First-principles data

At the PBE level, LiTaS3 (space group R3c) shows a computed smallest valence-to-conduction band gap at the same k-point of 0.946 eV.
At the PBE+U level, AgCrVO4 (space group Cmcm) shows a largest on-site spin moment of 3.670 Bohr magnetons.
At the PBEsol level, MgMn (space group Pm-3m) (lattice parameters set to LiMg values) shows a density of states N(E) averaged over approximately EF ± 0.2 eV of 0.853 states/eV per atom, a ⟨vF⟩ of 4.408 10⁵ m/s, a degree of spin polarisation around EF of -56.91 % and a largest on-site spin moment of 3.885 Bohr magnetons.
At the PBE level, Ir2CoNi5Si8 (space group Pm) (uniaxial strain ε = -1% along [010]) shows a mean atomic volume of 13 Å³/atom.
At the PBE+D3(BJ) level, InAlP2 (space group P-6m2) (remark: doubtful: it includes the strain energy of another functional's geometry) shows a ΔHf of -0.1 eV/atom.
According to PBEsol, Pd2Si (space group P63/mmc) (at 3 GPa) has a density of states N(E) averaged over approximately EF ± 0.2 eV of 0.455 states/eV per atom.
According to PBE, TiTaO4 (space group Pnc2) (lattice parameters set to ScTaO4 values) has a density of states N(E) averaged over approximately EF ± 0.4 eV of 0.481 states/eV per atom, a degree of spin polarisation around EF of 74.88 % and a largest on-site spin moment of 0.727 Bohr magnetons.
According to LDA, Bi4AsO4I (space group C2/m) has a computed bandgap energy of 0.0 eV.
According to PBEsol, CdZnSe2 (space group P3m1) has a computed bandgap energy of 0.6 eV. Measurements on CdZnSe2 (alloy, F-43m) find a band gap of 2.1 eV (experimental value quoted from Adachi's 2009 compilation).
At the PBE+D3(BJ) level, InAlAsBi (space group R3m) (lattice parameters set to InAlAsSb values) shows a lowest zone-center optical phonon frequency (negative if imaginary) of 30.67 cm^-1.
At the PBE level, ZnSiN2 (space group P3m1) (+3% biaxial strain parallel to (11-20), zero out-of-plane strain) shows a strain energy per atom of 21.98 meV/atom and a half-trace of the in-plane stress tensor (compression negative) of 10.13 GPa.
According to LDA, BaSe3 (space group P-421m) (uniaxial strain ε = +3% along [100]) has a mean atomic volume of 26 Å³/atom. Measurements on unstrained BaSe3 (P-421m) find a volume of 28.15 Å³/atom (diffraction).
At the HSE06 level, AuBiSbCl (space group R3m) (at 1 GPa) shows a computed bandgap energy of 1.2 eV.
According to LDA, Ge2As2Te5 (space group P-3m1) (-3% biaxial strain in the (0001) plane) has a mean atomic volume of 25 Å³/atom.
At the SevenNet-0 (machine-learned potential) level, AlB2-type NbB2 (space group P6/mmm) (at 10 GPa) shows a mean atomic volume of 9 Å³/atom.
According to PBEsol, MnN2O6 (space group Pa-3) has a computed bandgap energy of 1.3 eV.